Simulation summary

* MgGeN₂ in No. 156, (0001) plane strained biaxially by +2%: MACE-MPA-0 (machine-learned potential) volume 12.9 Å3/atom
* Zn₄SSe₂Te in No. 25, uniaxial strain ∥ [100]: -2%: PBEsol length of lattice vector a 3.940 Å, lattice constant b 4.020 Å, lattice parameter c 11.41 Å, crystal density 5.322 g cm⁻³, average distance from each atom to its closest neighbor 2.421 Å, minimum first-shell coordination distance d_min of Zn 2.349 Å
* MgIr2O4 in Fd-3m, +3% biaxial strain in the (001) plane, other dimensions held: PBEsol min. optical phonon freq. at Γ (imag. as negative) 127.3 cm^-1
* Ca₂Zr₂Se₃Te₃ in No. 38: LDA density of states within about 0.2 eV of the Fermi energy 0.207 states/eV per atom
* δ-TiN: PBE+D3(BJ)-ATM (remark: without LO-TO splitting) highest optical phonon frequency at Γ 531 cm^-1
* wurtzite InAs in No. 186, (0001) plane strained biaxially by -0.5%: HSE06 calculated E_g^dir 0.532 eV; vs expt.: InAs (wurtzite, P63mc): band gap 0.44 eV (nanostructure, 300 K, polarized photocurrent spectroscopy)
* AlLuTa2O8 in P2: MACE-MPA-0 (machine-learned potential) VRH shear modulus G 63.53 GPa, Young's modulus E in the Hill approximation 170.7 GPa, Poisson's ratio (Hill) 0.343, isotropic aggregate V_P 5.670 km s⁻¹, polycrystalline shear wave velocity 2.769 km s⁻¹, Debye temperature Θ_D from the average sound velocity 409.6 K
* Pb₃HfSn₂O₉ in No. 65: PBEsol (remark: doubtful) m_e* 0.30 m_0
* GeSi3O8 in P3: r2SCAN+D3(BJ) hole conductivity effective mass (directional harmonic mean) 1.919 m_0
* AlBiFe₂O₆ in No. 146, with the lattice vectors of TiBiFe₂O₆: PBE net magnetic moment μ 0.00 μB/atom
* GeSi₂O₆ in No. 5, uniaxial strain ∥ [001]: +1.2%: PBE calculated bandgap energy 4.72 eV
* CuAu in No. 221: PBE+D3(BJ)+SOC density of states within about 0.2 eV of the Fermi energy 0.295 states/eV per atom, avg. Fermi velocity v_F 11.74 10⁵ m/s
* ordered Ga₀.₆₂₅Al₀.₃₇₅Te in No. 156: PBE0@PBE calculated E_g^dir 2.087 eV
* BaHfFe₂Si₂ in No. 99, (100) plane strained biaxially by -1.6%: PBE lattice parameter c 7.729 Å, crystal density 6.682 g cm⁻³, average distance from each atom to its closest neighbor 2.515 Å, minimum first-shell coordination distance d_min of Fe 2.293 Å, longest Fe–neighbour distance in the first coordination sphere 2.789 Å, ε_⊥ (normal to the (100) plane) 0.722 %
* Sr₂HfRuO₆ in No. 124: PBE length of lattice vector a 5.683 Å, lattice parameter c 8.161 Å, crystal density 6.939 g cm⁻³, average distance from each atom to its closest neighbor 2.144 Å
* NbSSe in No. 160: PBE density of states within about 0.2 eV of the Fermi energy 0.886 states/eV per atom, avg. Fermi velocity v_F 2.331 10⁵ m/s
* Ti2Ta2Co5Ni in P4mm, +1% uniaxial strain along [001]: PET-OMat-S (machine-learned potential) volume 13.3 Å3/atom
* LiSbBr₄ in No. 10, at p = 1 GPa: PBEsol calculated E_g^dir 1.913 eV
* wurtzite CdS in No. 186: GLLB-SC calculated E_g^dir 2.313 eV; vs expt.: band gap 2.5 eV (298 K)
* AlSbP2Cl2 in P2/m: SevenNet-l3i5 (machine-learned potential) (remark: doubtful: it relaxed to a cell whose proportions differ from the given one's by over 8%) formation energy from the elements -0.40 eV/atom
* LaFeTe3 in Pm-3m: PET-OMat-S (machine-learned potential) formation energy from the elements -0.46 eV/atom
* TiVO₄ in No. 119, uniaxial strain ∥ [001]: +0.5%: PBE length of lattice vector a 3.765 Å, lattice parameter c 9.610 Å, crystal density 3.970 g cm⁻³, average distance from each atom to its closest neighbor 1.927 Å, minimum first-shell coordination distance d_min of V 1.920 Å, longest V–neighbour distance in the first coordination sphere 1.955 Å
* Mg₇V in No. 139, (110) plane strained biaxially by +2.4%: PBE ε_⊥ (normal to the (110) plane) -3.136 %
* Ge₂Si in No. 12: PBE minimum first-shell coordination distance d_min of Si 2.367 Å, longest Si–neighbour distance in the first coordination sphere 2.439 Å